Calculated properties

PBEsol gives a neutral vacancy on the strontium sublattice in Sr<sub>2</sub>Au<sub>4</sub>AgSn<sub>3</sub> (space group P-4m2) (supercell of 30 atoms) a DOS within ~0.4 eV of E<sub>F</sub> of 0.405 states/eV per atom.

PBEsol gives a neutral S vacancy in a sheet of Ga2TeS (48-atom cell) (remark: doubtful) an ionisation energy of 4.76 eV.

r2SCAN gives Hf<sub>2</sub>MoPd (110) (space group Fm-3m) (thickness t = 6.9 Å) a DOS within ~0.2 eV of E<sub>F</sub> of 0.844 states/eV per atom.

HSE06 predicts that a neutral N vacancy (site 1 of 3) in Ta3W2N5 (space group P-6m2) (40-atom cell, from the pure elements) (remark: doubtful: it includes the strain energy of another functional's geometry) has a ΔE<sub>f</sub> of 0.96 eV.

HSEsol gives the (100) surface of Ga2AlSb3 (space group Cmc21) (19.4 Å film) an E<sub>vac</sub> − E<sub>CBM</sub> of 3.71 eV.

PBEsol gives a hydrogen-on-nitrogen substitution in MoN (space group P3m1) (1 out of 18) a substitution energy of 0.26 eV.

HSE06 gives Ag<sub>3</sub>Ni<sub>3</sub>TeO<sub>8</sub> (space group C2/m) a DOS within ~0.4 eV of E<sub>F</sub> of 0.093 states/eV per atom and a largest single-site spin moment (m<sub>max</sub>) of 1.708 Bohr magnetons.

vdW-DF-cx gives a neutral silicon antisite on the vanadium site in MgVSiO<sub>5</sub> (space group Cc) (supercell of 32 atoms) a net magnetic moment of the simulation cell (spin only) of 3 Bohr magnetons and a largest single-site spin moment (m<sub>max</sub>) of 0.962 Bohr magnetons.

SevenNet-l3i5 (machine-learned potential) predicts that a neutral interstitial fluorine atom in PbSn<sub>5</sub>Se<sub>6</sub> (space group C2/m) (36-site supercell, all Δμ = 0 relative to the elemental phases) has a ΔE<sub>f</sub> of -2.62 eV.

PBEsol gives a neutral zirconium antisite on the silver site in ZrAu<sub>6</sub>Ag (space group C2/m) (supercell of 32 atoms) a DOS within ~0.4 eV of E<sub>F</sub> of 0.437 states/eV per atom.

r²SCAN+D4 gives CdZn<sub>3</sub>Se<sub>2</sub>Te<sub>2</sub> (11-20) (space group R3m) (thickness t = 8.4 Å) an ionisation energy of 5.70 eV.

r²SCAN+rVV10 gives a cadmium-on-gallium substitution in CrPt<sub>9</sub>Ga<sub>2</sub> (space group P4/mmm) (1 out of 8) a DOS within ~0.4 eV of E<sub>F</sub> of 0.763 states/eV per atom, a spin polarization near E<sub>F</sub> of 27.96 %, a net magnetic moment of the simulation cell (spin only) of 10.96 Bohr magnetons and a largest single-site spin moment (m<sub>max</sub>) of 3.119 Bohr magnetons.

r2SCAN predicts that Ti<sub>3</sub>Pd<sub>7</sub> (100) (space group C2/m) (thickness t = 20.6 Å) has an electron work function of 3.55 eV.

PBEsol+DMFT gives Cr<sub>2</sub>NiCN (space group Cmc2<sub>1</sub>) a calculated energy gap of 0.00 eV.

HISS predicts that Li<sub>2</sub>ZnGeO<sub>4</sub> (110) (space group Pmn2<sub>1</sub>) (thickness t = 8.2 Å) (remark: doubtful: it includes the strain energy of another functional's geometry) has an E<sub>surf</sub> of 0.77 J m⁻².

As measured, HfB2 (P6/mmm) has a volume of 9.90 Å³/atom (diffraction). PBEsol gives hexagonal HfB<sub>2</sub> a mean atomic volume of 9.7 Å³/atom.